Computed values

Formula	Symmetry	System	Functional	Result	experiment
fergusonite LaNbO4	C2/c	-	PBEsol	Hill-averaged shear modulus GH 54.82 GPa; Hill-averaged Young's modulus 144.1 GPa; Hill-averaged Poisson ratio 0.314; polycrystalline longitudinal elastic wave velocity vl 5.786 km s⁻¹; vt (polycrystal) 3.012 km s⁻¹	-
VTaC2	P-6m2	-	MACE-MPA-0 (machine-learned potential)	Hill-averaged shear modulus GH 60.14 GPa; Hill-averaged Young's modulus 164.5 GPa; elastic stiffness c11 236.3 GPa; elastic stiffness c12 208.2 GPa; elastic stiffness c13 112.9 GPa; elastic stiffness c33 577.9 GPa	-
elemental gallium-I	-	-	PET-OMAD-S (machine-learned potential)	Hill-averaged shear modulus GH 26.24 GPa; Hill-averaged Young's modulus 68.21 GPa; Hill-averaged Poisson ratio 0.300; polycrystalline longitudinal elastic wave velocity vl 3.890 km s⁻¹; vt (polycrystal) 2.080 km s⁻¹; Debye temperature (elastic) 258.8 K	shear modulus = 37.5 GPa (pseudotetragonal, 273 K), Young's modulus = 92.6 GPa (pseudotetragonal, 273 K), Poisson's ratio = 0.235 (pseudotetragonal, 273 K), Debye temperature = 320 K (calorimetric, low-temperature limit)
ordered Cs₀.₂₅Na₀.₇₅I	Pm3̄m	-	LDA	Hill-averaged shear modulus GH 7.02 GPa; Hill-averaged Young's modulus 18.45 GPa; highest Gamma-point phonon wavenumber of the calculated cell 140.7 cm-1; Hill-averaged Poisson ratio 0.314; polycrystalline longitudinal elastic wave velocity vl 2.611 km s⁻¹; vt (polycrystal) 1.359 km s⁻¹	-
LiLu	Pm3̄m	keeping the LuAu lattice	PET-MAD-S 1.6 (machine-learned potential)	Hill-averaged shear modulus GH 27.52 GPa; Hill-averaged Young's modulus 74.34 GPa; elastic stiffness c11 109.2 GPa; elastic stiffness c12 69.82 GPa; elastic stiffness c44 34.44 GPa; Hill-averaged Poisson ratio 0.351	-
wurtzite zinc(II) sulfide	P6₃mc	(0001) in-plane biaxial strain of +2%	PBEsol	Hill-averaged shear modulus GH 33.49 GPa; Hill-averaged Young's modulus 86.72 GPa; elastic stiffness c11 116.0 GPa; elastic stiffness c12 50.41 GPa; elastic stiffness c13 40.91 GPa	unstrained ZnS (P63mc): shear modulus = 33.3 GPa (single crystal), Young's modulus = 87.3 GPa (single crystal), C11 = 131.2 GPa, C12 = 66.3 GPa, C13 = 50.9 GPa
Cu₆RhIr	P6̄m2	-	MACE-MPA-0 (machine-learned potential)	Hill-averaged shear modulus GH 48.82 GPa; Hill-averaged Young's modulus 132.8 GPa; elastic stiffness c11 228.2 GPa; elastic stiffness c12 145.7 GPa; elastic stiffness c13 98.52 GPa; elastic stiffness c33 274.8 GPa	-
GaBAs₂	I4̄2d	-	PBEsol	Hill-averaged shear modulus GH 71.34 GPa; Hill-averaged Young's modulus 172.7 GPa; elastic stiffness c11 174.6 GPa; elastic stiffness c12 61.66 GPa; elastic stiffness c13 65.51 GPa	-
AlB2-type niobium diboride	-	under an applied pressure of 2 GPa	PET-OMAD-S (machine-learned potential)	Hill-averaged shear modulus GH 188.2 GPa; Hill-averaged Young's modulus 453.8 GPa; elastic stiffness c11 533.8 GPa; elastic stiffness c12 101.9 GPa; elastic stiffness c13 177.2 GPa; elastic stiffness c33 350.4 GPa	NbB2 (P6/mmm) at ambient pressure: Young's modulus = 637 GPa (298 K)
cadmium(II) sulfate	I4̄	-	PET-OMAD-S (machine-learned potential)	Hill-averaged shear modulus GH 6.73 GPa; Hill-averaged Young's modulus 17.81 GPa; elastic stiffness c11 35.40 GPa; elastic stiffness c12 8.80 GPa; elastic stiffness c13 13.89 GPa; elastic stiffness c33 16.39 GPa	-
rutile-type iridium dioxide	-	under an applied pressure of 6 GPa	PET-OMAD-S (machine-learned potential)	Hill-averaged shear modulus GH 95.45 GPa; Hill-averaged Young's modulus 259.9 GPa; elastic stiffness c11 342.3 GPa; elastic stiffness c12 309.7 GPa; elastic stiffness c13 224.1 GPa; elastic stiffness c33 667.9 GPa	-
Sc₃LaP₄	Pm3̄m	-	PBEsol	Hill-averaged shear modulus GH 55.82 GPa; Hill-averaged Young's modulus 138.6 GPa; highest Gamma-point phonon wavenumber of the calculated cell 360.8 cm-1; energy of mixing ΔE_mix (reference states: LaP and ScP, both in space group Fm3̄m) 155.9 meV atom⁻¹; Hill-averaged Poisson ratio 0.241; polycrystalline longitudinal elastic wave velocity vl 6.375 km s⁻¹	-
NaNCO	R3m	+2.4% biaxial strain in the (0001) plane	PBEsol	Hill-averaged shear modulus GH 6.10 GPa; Hill-averaged Young's modulus 16.80 GPa; elastic stiffness c11 30.31 GPa; elastic stiffness c12 10.30 GPa; elastic stiffness c13 17.16 GPa	-
gallium(III) antimonide	-	under an applied pressure of 0.5 GPa	PBEsol	Hill-averaged shear modulus GH 31.38 GPa; Hill-averaged Young's modulus 78.94 GPa; elastic stiffness c11 83.66 GPa; elastic stiffness c12 39.58 GPa; elastic stiffness c44 39.77 GPa; Hill-averaged Poisson ratio 0.258	GaSb (F-43m) at ambient pressure: Young's modulus = 85 GPa (polycrystal, 298 K), C12 = 40.23 GPa (single crystal, 300 K), C44 = 44.4 GPa; GaSb (ZnS type, F-43m) at ambient pressure: C11 = 88.5 GPa (single crystal, adiabatic); GaSb (zincblende, F-43m) at ambient pressure: shear modulus = 35.4 GPa (isotropic polycrystal average), Poisson's ratio = 0.31
LuAsO4	I41/amd	-	PBEsol	Hill-averaged shear modulus GH 64.15 GPa; Hill-averaged Young's modulus 168.0 GPa; elastic stiffness c11 257.9 GPa; elastic stiffness c12 46.54 GPa; elastic stiffness c13 100.6 GPa; elastic stiffness c33 340.6 GPa	-
B1 lithium chloride	-	-	PBE	Hill-averaged shear modulus GH 20.39 GPa; Hill-averaged Young's modulus 50.40 GPa; elastic stiffness c11 51.93 GPa; elastic stiffness c12 21.77 GPa; elastic stiffness c44 24.95 GPa; Hill-averaged Poisson ratio 0.236	shear modulus = 20.04 GPa (rock salt, 300 K, Hill average of measured single-crystal constants, ultrasonic pulse), Young's modulus = 47.97 GPa (NaCl structure, polycrystal, 298 K, Voigt-Reuss-Hill average of single-crystal constants, from single-crystal elastic constants), C11 = 49.27 GPa (single crystal, 295 K), C12 = 22.8 GPa (single crystal, 300 K), C44 = 24.6 GPa (single crystal, 300 K), Poisson's ratio = 0.248 (rock salt, 295 K, Hill average of single-crystal constants, ultrasonic pulse)
AuCu3-type lanthanum tristannide	-	-	PET-OMAD-S (machine-learned potential)	Hill-averaged shear modulus GH 16.51 GPa; Hill-averaged Young's modulus 45.28 GPa; elastic stiffness c11 67.58 GPa; elastic stiffness c12 53.94 GPa; elastic stiffness c44 29.41 GPa; Hill-averaged Poisson ratio 0.371	Young's modulus = 64 GPa (nanoindentation), C11 = 70.5 GPa (295 K, inelastic neutron scattering), C12 = 42 GPa (295 K, inelastic neutron scattering), C44 = 33.5 GPa (295 K, inelastic neutron scattering)
NbTi₃N₄	P4/mmm	-	PET-OMat-S (machine-learned potential)	Hill-averaged shear modulus GH 140.5 GPa; Hill-averaged Young's modulus 359.9 GPa; elastic stiffness c11 454.6 GPa; elastic stiffness c12 221.3 GPa; elastic stiffness c13 141.8 GPa; elastic stiffness c33 550.6 GPa	-
Na₂BrF	P4/mmm	-	PBEsol	Hill-averaged shear modulus GH 15.78 GPa; Hill-averaged Young's modulus 39.65 GPa; highest Gamma-point phonon wavenumber of the calculated cell 271.4 cm-1; Hill-averaged Poisson ratio 0.256; polycrystalline longitudinal elastic wave velocity vl 4.057 km s⁻¹; vt (polycrystal) 2.323 km s⁻¹	-
BeZnSeTe	R3m	-	PBEsol	Hill-averaged shear modulus GH 34.12 GPa; Hill-averaged Young's modulus 86.59 GPa; elastic stiffness c11 113.3 GPa; elastic stiffness c12 39.09 GPa; elastic stiffness c13 32.92 GPa	-
perovskite barium tin oxide	-	under an applied pressure of 5 GPa	PBEsol	Hill-averaged shear modulus GH 105.9 GPa; Hill-averaged Young's modulus 264.6 GPa; elastic stiffness c11 327.4 GPa; elastic stiffness c12 100.7 GPa; elastic stiffness c44 101.2 GPa	BaSnO3 (Pm-3m) at ambient pressure: Young's modulus = 244 GPa (powder, ultrasonic pulse-echo); BaSnO3 (cubic, Pm-3m) at ambient pressure: shear modulus = 99.9 GPa (ceramic, 298 K, about 95% dense)
rock-salt barium sulphide	Fm3̄m	under an applied pressure of 1.5 GPa	LDA	Hill-averaged shear modulus GH 28.64 GPa; Hill-averaged Young's modulus 73.73 GPa; elastic stiffness c11 133.4 GPa; elastic stiffness c12 19.91 GPa; elastic stiffness c44 17.44 GPa	-
B1 lanthanum monophosphide	-	-	PBEsol	Hill-averaged shear modulus GH 45.57 GPa; Hill-averaged Young's modulus 114.3 GPa; elastic stiffness c11 178.6 GPa; elastic stiffness c12 27.08 GPa; elastic stiffness c44 32.02 GPa; highest Gamma-point phonon wavenumber of the calculated cell 222.2 cm-1	-
CsRb2Cl3	P-3m1	-	PBEsol	Hill-averaged shear modulus GH 10.67 GPa; Hill-averaged Young's modulus 27.07 GPa; highest Gamma-point phonon wavenumber of the calculated cell 129.6 cm-1; energy of mixing ΔE_mix (reference states: CsCl and RbCl, both in space group Pm3̄m) 7.195 meV atom⁻¹; Hill-averaged Poisson ratio 0.268; polycrystalline longitudinal elastic wave velocity vl 3.034 km s⁻¹	-